First-principles data

compound  space group  case  theory  computed energy band gap [eV]  lab value
tetragonal Fe8Al  I4/mmm, No. 139  -  DFT-r2SCAN  0.00  -
tetradymite (Bi2Te2S)  R-3m  -3% uniaxial strain along [11-20]  TM  0.51  unstrained Bi2Te2S (R-3m): band gap 0.22 eV (polycrystal, from the Seebeck coefficient against temperature)